DFT results

RuCu4Ni4 [I4/mmm, No. 139] | PBEsol | theoretical band gap 0.00 eV
NaCl-type GaTe | MS-B86bl | theoretical band gap 0.00 eV; vs measured: GaTe (monoclinic layered, C2/m): band gap 1.66 eV (photoluminescence)
L12 Fe3Ga, under uniaxial strain of -1% in the [110] direction | OFR2 | net magnetic moment 1.75 μB/atom
CsSrP [P4/nmm, No. 129] | r²SCAN | mean electron effective mass 0.28 m_e
HgSe [Pnma, No. 62] | HSE06+D3 | density 8.071 g/cm³ | mean distance to the nearest neighbour 2.482 Å | lattice constant a 7.456 Å | lattice constant b 6.718 Å | lattice constant c 4.593 Å | mean distance from the Se site to its 2 nearest neighbours 2.486 Å; vs measured: HgSe (zincblende, F-43m): density 8.27 g/cm³
LiHfPtGa [F-43m] | r²SCAN | theoretical band gap 1.60 eV
Hf3TeSeS4, nanosheet | PBEsol | electron affinity 5.06 eV
V3Mo2Cr4 [P-3m1, No. 164], at a pressure of 15 GPa | BEEF-vdW | volume 12.4 Å³/atom
Y2PdMn3Ga4 [P-4m2, No. 115] | PBEsol+SOC | net magnetic moment 1.00 μB/atom
AuHg4 [I4/mmm] | PBEsol | density 15.59 g/cm³ | mean distance to the nearest neighbour 3.019 Å | lattice constant a 3.102 Å | lattice constant c 22.12 Å | mean distance from the Hg site to its 12 nearest neighbours 3.139 Å
Zr2AgAuIn4 [Amm2, No. 38] | r²SCAN | density of states within about 0.2 eV of the Fermi level 0.438 states/eV per atom
CrB-type MnB | PBEsol | longest distance from B to its first shell of neighbours 1.801 Å
NaBiTi2O6 [C2/m] | MACE-MPA-0 (machine-learned potential) | volume 15.9 Å³/atom
Hf2Ti2In [Pmmm, No. 47], biaxial ε∥ = -2%, (001) plane | HLE17 | density of states within about 0.2 eV of the Fermi level 1.519 states/eV per atom
Sr3MoO6 [P21/c], at 6 GPa | HSE06 | theoretical band gap 3.76 eV
Sc2CuIn3 [P3m1, No. 156] | r²SCAN | bulk modulus 74 GPa
Ca3NiVO6 [R-3c] | PBEsol (remark: doubtful) | net magnetic moment 0.09 μB/atom
CdSe [R-3m] | PBEsol+D3 | hole mass (harmonic mean over directions) 0.200 m_e; vs measured: CdSe (P63mc): hole mass 0.6 m_e
Ba3Al2Ge2 [Immm, No. 71] | r²SCAN | formation energy -0.59 eV/atom
PbNiBiF [P4/nmm, No. 129], under uniaxial strain of -0.75% in the [001] direction | PBEsol | reflectance at 589 nm 48.88 % | refractive index at 589 nm 2.851 | extinction coefficient at 589 nm 2.735 | refractive index at 193 nm 1.018 | extinction coefficient at 193 nm 1.946
Pt2AgCu4 [R3m, No. 160] | SevenNet-0 (machine-learned potential) | bulk modulus 158 GPa
cubic perovskite AgNiF3 [Pm-3m, No. 221] | HSE06 (remark: doubtful) | hole mass (harmonic mean over directions) 5.900 m_e
LuNi2TaO6 [R3] | PBEsol | elastic constant C33 239.1 GPa | elastic constant C44 75.24 GPa | largest spin moment on one atom 1.391 μB | Poisson's ratio (Hill average) 0.336 | longitudinal speed of sound in a polycrystal 5.512 km/s | transverse speed of sound in a polycrystal 2.737 km/s
Hf6CdBi2 [P-62m] | TM (remark: doubtful: it includes the strain energy of another functional's geometry) | formation energy -0.10 eV/atom
UAgSb2 [P4/nmm, No. 129] | PBEsol | lowest optical phonon at the zone centre (negative if imaginary) 54.08 cm⁻¹
L12 TiCo3 [Pm-3m, No. 221], biaxial ε∥ = +3%, (110) plane | MEAM (force field) | energy relative to the unstrained cell 22.08 meV/atom | mean in-plane stress, positive in tension 9.711 GPa
SnCd2S2Se [I4mm, No. 107], biaxial ε∥ = +1.5%, (110) plane | r²SCAN | strain normal to the (110) plane -0.883 %
TaW7 [Immm] | AM05 | density of states within about 0.2 eV of the Fermi level 0.364 states/eV per atom
Zn3CuS4 [P-43m, No. 215], under uniaxial strain of +2% in the [111] direction | HSE06 | density of states within about 0.2 eV of the Fermi level 0.446 states/eV per atom
C3H6N8 [P-1, No. 2], at a pressure of 3 GPa | PET-OMat-S+D3(BJ) (machine-learned potential) | volume 7.7 Å³/atom; vs measured: C3H6N8 (P-1) at ambient pressure: volume 8.57 Å³/atom (150 K, diffraction)
Sr2ZnO2I2 [C2/m] | RS-DDH | theoretical band gap 5.01 eV
Na2ReF6 [P-3m1] | SevenNet-0+D3(BJ) (machine-learned potential) (remark: without LO-TO splitting) | highest zone-center phonon frequency 630 cm-1